Calculated properties

formula; symmetry; system; experimental value; functional; remark; result
cubic carbon (C); Fd-3m; -; static permittivity 5.5 (diamond); HSE06 hybrid DFT; -; static dielectric constant 5.6
half-Heusler TiNiSn; F-43m; -; a = 5.93 Å (half-Heusler, MgAgAs type); rev-vdW-DF2; -; lattice constant a 5.914 Å
Zn2P2S6; C2/m; -; band gap 3.3 eV (optical absorption); RPBE; -; calculated band gap 1.99 eV
monoclinic K3Ta2AsSe11; Cc; -; -; RPBE; it relaxed far from the starting structure; calculated band gap 1.31 eV
half-Heusler MnPtSn; -; -; -; DFT (PBE); -; formation energy -0.30 eV per atom
scheelite SrWO4; I41/a; on the r2SCAN structure; -; r²SCANh; -; calculated band gap 5.83 eV
θ-copper dialuminide; -; -; volume 14.96 Å³/atom (diffraction); HSEsol; -; volume 14.4 Å³ per atom
tetragonal copper zinc germanium selenide (Cu2ZnGeSe4); I-4; -; a = 5.61 Å (X-ray diffraction); optB86b-vdW; -; "lattice constant a 5.630 Å; lattice constant c 11.163 Å"
perovskite YTiO3; -; -; highest zone-centre phonon 650 cm⁻¹ (single crystal, 80 K, polarized Raman scattering); BEEF-vdW; without LO-TO splitting; highest zone-center phonon 503 cm⁻¹
cubic indium arsenide; F-43m; -; volume 27.79 Å³/atom (diffraction); HSE06+D3; -; volume 27.4 Å³ per atom
tetragonal cerium tetraboride (CeB4); P4/mbm; -; -; LAK; -; spin moment of Ce 0.63 μB
chalcopyrite zinc tin arsenide; I-42d; structure from r2SCAN with the rVV10 vdW correction; band gap 0.73 eV (chalcopyrite, 300 K); PBE0; -; calculated least direct gap 1.31 eV
YFe3; R-3m; -; saturation moment per atom 1.25 μB; HSE06 hybrid DFT; -; magnetic moment 1.86 μB per atom
Heusler Co2TiSi; -; -; -; r²SCAN0; -; "spin moment of Co 1.53 μB; spin moment of Ti 0.52 μB"
α-V2O5; Pmmn; -; a = 11.493, b = 3.562, c = 4.369 Å (powder X-ray diffraction, on the paper's own axes); RPBE; it relaxed far from the starting structure; "lattice constant a 3.601 Å; lattice constant b 11.503 Å; lattice constant c 6.002 Å"
cubic potassium tantalate; -; -; highest zone-centre phonon 543 cm⁻¹ (powder, 300 K, infrared reflectivity); MS2; without LO-TO splitting; highest zone-center phonon 530 cm⁻¹
zinc-blende mercury telluride; -; -; a = 6.46 Å (coloradoite, cubic); AM05; -; lattice constant a 6.538 Å
antifluorite K2O; Fm-3m; -; formation enthalpy -86.4 kcal/mol, or -1.25 eV/atom (anti-fluorite, 298 K); vdW-DF3-opt2; -; formation energy -1.21 eV per atom
cubic iridium triantimonide (IrSb3); Im-3; -; longitudinal speed of sound 4675 m/s (skutterudite, 298 K, ultrasonic), transverse speed of sound 2717 m/s, or 2.717 km/s (skutterudite, 298 K, ultrasonic), Debye temperature 303 K (skutterudite); r²SCAN+D4; -; "longitudinal speed of sound 4.72 km/s; transverse speed of sound 2.75 km/s; Debye temperature 310 K"
paraelectric antimony sulfoiodide; Pnma; -; smallest direct gap 1.88 eV (paraelectric, along c, 298 K, E parallel to c, absorption edge); r²SCAN+D4; -; calculated least direct gap 2.02 eV
trigonal Cs3Bi2I6Cl3; P-3m1; structure from r2SCAN with the rVV10 vdW correction; band gap 2.07 eV; G0W0@HSE06; -; calculated least direct gap 3.63 eV
tetragonal TlInTe2; I4/mcm; -; -; r²SCAN+rVV10; -; calculated least direct gap 0.93 eV
spinel ZnCr2S4; Fd-3m; -; -; r²SCAN, harmonic; without LO-TO splitting; highest zone-center phonon 386 cm⁻¹
NbCo3; P63mc; -; -; B3LYP; -; volume 13.3 Å³ per atom
orthorhombic strontium azide (Sr(N3)2); Fddd; -; formation enthalpy 8.8 kJ/mol (298 K); PBE0; -; formation energy -0.09 eV per atom
cubic mercuric fluoride; -; -; -; HSE06+D3; -; calculated band gap 2.90 eV
orthorhombic RbSb; P212121; -; volume 42.17 Å³/atom (diffraction); vdW-DF3-opt2; -; volume 41.7 Å³ per atom
orthorhombic CsDyZnTe3; Cmcm; -; a = 4.384, b = 16.709, c = 11.619 Å (153 K, diffraction, on the paper's own axes); SCAN; -; "lattice constant a 4.391 Å; lattice constant b 17.049 Å; lattice constant c 11.638 Å"
hexagonal Pr3Ga3Ge2O10S3; P-62c; r2SCAN-optimized structure; -; G0W0 and the Bethe-Salpeter equation, for the lowest exciton, which may be dark or indirect; 4f levels left out; calculated optical gap 4.98 eV
SbSeI; Pnma; -; a = 8.698, b = 4.127, c = 10.412 Å (diffraction, on the paper's own axes); BEEF-vdW; -; "lattice constant a 9.267 Å; lattice constant b 4.229 Å; lattice constant c 11.218 Å"
phenacite-type lithium molybdate; -; at the r2SCAN+D4 geometry; -; r2SCAN meta-GGA; of the electrons alone, at long wavelengths; "refractive index 1.67; birefringence 0.00300"
orthorhombic Na3VB6O13; P212121; -; -; r²SCANh; -; formation energy -2.57 eV per atom